When TaTi₃P₄ (space group C2, #5) (under an applied pressure of 16 GPa) is calculated with DFT (r2SCAN), the unit cell dimension a is 4.565 Å, the cell parameter along the b axis is 11.00 Å, the length of lattice vector c is 4.563 Å, the crystal density is 6.501 g/cm^3, the avg. NN distance rNN is 2.429 Å and the d_min(P–first shell) is 2.422 Å.

When YScO3 (Pnma) is measured, the density is 4.931 g/cm³ (perovskite, from unit-cell volume). When orthorhombic perovskite yttrium scandate is calculated with DFT (r2SCAN), the unit cell dimension a is 5.724 Å, the cell parameter along the b axis is 7.926 Å, the length of lattice vector c is 5.429 Å, the crystal density is 4.904 g/cm^3, the avg. NN distance rNN is 2.121 Å and the d_min(Sc–first shell) is 2.084 Å.

Measurements on Y2Si2O7 (P21/m) find a = 5.036, b = 8.065, c = 7.327 Å (single crystal, single-crystal X-ray diffraction, on the paper's own axes). Measurements on unstrained Y2Si2O7 (β, C2/m) find a density of 4.02 g/cm³ (theoretical (X-ray) density). When y-yttrium disilicate (ε_biax = -1% in the (010) plane) is calculated with DFT (r2SCAN), the unit cell dimension a is 4.991 Å, the cell parameter along the b axis is 8.139 Å, the length of lattice vector c is 7.270 Å, the crystal density is 4.112 g/cm^3, the avg. NN distance rNN is 1.723 Å and the d_min(O–first shell) is 1.605 Å.

As measured, Mn3B4 (Immm) has a = 2.96, b = 3.032, c = 12.86 Å (diffraction, on the paper's own axes). As measured, unstrained Mn3B4 (Ta3B4 type, Immm) has a density of 5.99 g/cm³ (X-ray density, X-ray diffraction). We ran DFT-PBEsol on Mn₃B₄ (space group Immm, #71) (ε_biax = -0.8% in the (100) plane) and found that its unit cell dimension a is 2.952 Å, its cell parameter along the b axis is 2.915 Å, its length of lattice vector c is 12.53 Å, its crystal density is 6.407 g/cm^3, its avg. NN distance rNN is 1.900 Å and its d_min(B–first shell) is 1.695 Å.